Computed values

CuPd (space group R-3m, #166) | GGA-PBEsol | resistivity ρ at 300 K: 3 μΩ cm [measured: CuPd (Pm-3m): resistivity = 5.48 μΩ cm (polycrystal, 295 K, resistometry)]
MgNbGa2 (space group P4/mmm), on the lattice of MgZrGa2 | SOGGA (remark: without LO-TO splitting) | highest-frequency Γ mode without LO–TO splitting: 290 cm^-1